Simulation summary

| crystal | space group | case | theory | remark | net magnetization [μ_B/atom] | lab value |
|---|---|---|---|---|---|---|
| Ba$_{2}$RuNbO$_{6}$ | P4/mmm, tetragonal | at 1.5 GPa | DFT-PBE | - | 0.00 | - |
| PdNi$_{2}$ | P6$_{3}$/mmc, hexagonal | at 7.5 GPa | DFT-PBEsol | - | 0.47 | - |
| KNa3Mn4F12 | Pm | - | PBE+U | - | 0.00 | - |
| TaCr$_{4}$C$_{5}$ | R-3m, rhombohedral | FM state | LAK | - | 0.75 | - |
| Mn2SnMoO7 | Cm | -1% biaxial strain in the (001) plane | DFT (LDA) | - | 0.91 | - |
| TiPtAl$_{2}$ | Fm-3m, cubic | +1% uniaxial strain parallel to [110] | WC | - | 0.52 | - |
| HfCoPtSi2 | Cmme | - | DFT-PBEsol | - | 0.02 | - |
| T′-phase Pr$_{2}$CuO$_{4}$ | - | +2.4% biaxial strain parallel to (001), zero out-of-plane strain | DFT-PBE | - | 0.50 | - |
| C15 ZrFe$_{2}$ | - | - | DFT (r2SCAN) | - | 1.18 | saturation moment per atom = 1.04 μB (cubic Laves, polycrystal, 4.2 K, saturation magnetization) |
| Ba$_{2}$HfMnO$_{6}$ | P4/mmm, tetragonal | - | AM05 | not the ground state | 0.30 | - |
| K3Ag2MnF9 | P4/mmm | - | DFT (r2SCAN) | - | 0.31 | - |
| VCl$_{2}$ | C2/m, monoclinic | biaxially strained by +1.5% in the (001) plane | optB88-vdW | - | 0.00 | - |
| RbAgVF6 | Imma | - | DFT (r2SCAN) | - | 0.11 | - |
| Ni | - | - | DFT-PBE | - | 0.67 | saturation moment per atom = 0.606 μB (at absolute zero) |
| cubic perovskite TlMnF$_{3}$ | - | +2.25% [001] uniaxial strain, lateral dimensions fixed | DFT-PBE | - | 0.00 | - |
| L10 NiFe | P4/mmm | - | optB88-vdW | - | 1.56 | NiFe (alloy, Fm-3m): saturation moment per atom = 1.64 μB (magnetic induction) |